Computed values

With DFT-PBEsol, we obtain for LiHfPd2 (space group Fm-3m) a density of states within about 0.2 eV of the Fermi level of 0.603 states/eV per atom, a mean Fermi velocity of 5.915 10⁵ m/s, a shear modulus (Hill average) of 12.01 GPa, a Young's modulus (Hill average) of 34.98 GPa, an elastic constant C11 of 133.3 GPa and an elastic constant C12 of 132.1 GPa.
Calculations on Nb6MoOs (space group Pmmm) with MACE-MPA-0 (machine-learned potential) yield an energy of formation of -0.15 eV per atom.
With DFT (r2SCAN), we obtain for TiRuP₂O₈ (space group Amm2, No. 38) a density of states within about 0.4 eV of the Fermi level of 0.299 states/eV per atom.
Calculations on the lithium rhodium oxide Li₃RhO₄ (space group I4/mmm, No. 139) with DFT (r2SCAN) yield an energy of formation of -1.28 eV per atom.
With PET-MAD-S 1.6 (machine-learned potential), we obtain for Na₂Li₄Ac₂BiSb₃ (space group Cm, No. 8) (remark: without LO-TO splitting) a top optical phonon of 341 cm⁻¹.
With DFT-PBEsol, we obtain for the scandium hafnium palladium silicide ScHfPd₄Si₂ (space group Amm2, No. 38) a volume of 15.5 Å³ per atom.
Calculations on Ga5Al3TeSe7 (space group P3m1) (-1.5% biaxial strain in the (0001) plane) with HSE06+D3 yield a volume of 25.3 Å³ per atom.
With DFT-PBEsol, we obtain for ramsdellite-type TiO₂ (under uniaxial strain of +1.5% in the [010] direction) a volume of 11.4 Å³ per atom. Experiment gives unstrained TiO2 (Pnma) a volume of 11.43 Å³/atom (diffraction).
Calculations on Zn2Si2P3Sb (space group C2) with hybrid DFT (HSE06) yield a calculated smallest direct gap of 1.549 eV and a hole mass (harmonic mean over directions) of 0.248 m_e.
Calculations on the gold antimonide Au₂Sb₃ (space group P6₃/mmc, No. 194) with DFT-PBEsol yield a lowest optical phonon at the zone centre (negative if imaginary) of 26.79 cm⁻¹.
With HISS, we obtain for TaV7 (space group I4/mmm) a density of states within about 0.2 eV of the Fermi level of 1.056 states/eV per atom.
Calculations on Au₃PSe₄ (space group I4̄2m, No. 121) with DFT (r2SCAN) yield a volume of 24.5 Å³ per atom.
Calculations on Pb₃CdSSe₃ (space group P4mm, No. 99) with PET-OMat-S (machine-learned potential) yield a volume of 27.9 Å³ per atom.
Calculations on Be₂SSe (space group I4̄2d, No. 122) ((100) plane strained biaxially by -3%) with DFT-PBEsol yield a calculated smallest direct gap of 2.281 eV.
With DFT-PBEsol, we obtain for the rubidium silver mercury sulfide RbAgHgS₂ (space group I4̄m2, No. 119) a bulk modulus of 31 GPa.
With hybrid DFT (HSE06), we obtain for the calcium titanium lead oxide CaTiPb₂O₆ (space group F4̄3m, No. 216) a volume of 13.2 Å³ per atom.
Calculations on SrAgBi (space group P-6m2) with PET-MAD-S 1.6 (machine-learned potential) yield an elastic constant C44 of 16.96 GPa, a Poisson's ratio (Hill average) of 0.262, a longitudinal speed of sound in a polycrystal of 3.067 km/s, a transverse speed of sound in a polycrystal of 1.743 km/s and an elastic Debye temperature of 184.2 K.
Calculations on Pd₃TeSSe₄ (space group P3m1, No. 156) ((0001) plane strained biaxially by +1.5%) with r2SCAN+D3(BJ) yield a volume of 20.2 Å³ per atom.
Calculations on Fe7Ni3 (space group C2/m) with EAM (force field) yield a volume of 11.5 Å³ per atom.
With DSH, we obtain for the magnesium cadmium zinc sulfide Mg₂CdZnS₄ (space group P3m1, No. 156) ((0001) plane strained biaxially by -1.2%) a calculated band gap of 3.68 eV.
With vdW-DF-cx, we obtain for K2NiF4-type Ca₂GeO₄ (under uniaxial strain of +1% in the [110] direction) an energy relative to the unstrained cell of 0.756 meV/atom and a uniaxial stress, positive in tension of 2.004 GPa.
With HSE06+BSE, we obtain for Sc₂VPO₈ (space group I4̄m2, No. 119) (P = 1.5 GPa) a binding energy of the lowest direct exciton of 0.868 eV, an energy of the lowest bright exciton of 3.970 eV and a refractive index at 589 nm with excitons of 2.134.
With DFT-PBEsol, we obtain for the manganese iron germanide MnFeGe₂ (space group P4/mmm, No. 123) (ordered, space group P4/mmm, 33% unlike pairs) a density of states within about 0.4 eV of the Fermi level of 0.805 states/eV per atom, a spin polarisation near the Fermi level of -31.59 %, a largest spin moment on one atom of 0.771 μB and an energy relative to the P4/mmm order with 67% unlike pairs of 3.886 meV/atom.
With rVV10, we obtain for ScSb2 (space group P4/nmm) (on the lattice of USb2) a calculated band gap of 0.00 eV.
Calculations on BePbHgSe3 (space group Cm) (on the lattice of BeCdHgSe3) with B3LYP yield a calculated band gap of 1.92 eV.
With r2SCAN+D3(BJ), we obtain for Te₃As₄ (space group R3̄m, No. 166) (under uniaxial strain of -3% in the [0001] direction) a mean transverse strain of 0.606 %.
With DFT-PBEsol, we obtain for the Fe-Co-Ga compound FeCo₂Ga₄ (space group I4/mmm, No. 139) a net moment of 0.00 μB per atom.
Calculations on the Eu-Cu compound EuCu (space group P6₃/mmc, No. 194) with hybrid DFT (HSE06) yield a volume of 30.8 Å³ per atom.
With WC, we obtain for KSrCO₃F (space group P6̄m2, No. 187) (-3% biaxial strain parallel to (0001), zero out-of-plane strain) an energy relative to the unstrained cell of 12.46 meV/atom and a mean in-plane stress, positive in tension of -4.575 GPa.
Calculations on TlGaCl6 (space group C2) with rev-vdW-DF2 yield a lowest optical phonon at the zone centre (negative if imaginary) of 47.01 cm⁻¹, an onset of strong absorption (10 per μm) of 2.606 eV, a reflectance at 589 nm of 17.05 %, a refractive index at 589 nm of 2.407, an extinction coefficient at 589 nm of 0.002 and a refractive index at 193 nm of 2.489.
Calculations on the palladium nickel boride PdNi₅B₂ (space group Immm, No. 71) with HISS yield a volume of 10.0 Å³ per atom.
Calculations on a free-standing 2D crystal of Bi₂O₂ClBr (in-plane strain: +2%, biaxial) with DFT (LDA) (remark: without LO-TO splitting) yield a top optical phonon of 523 cm⁻¹.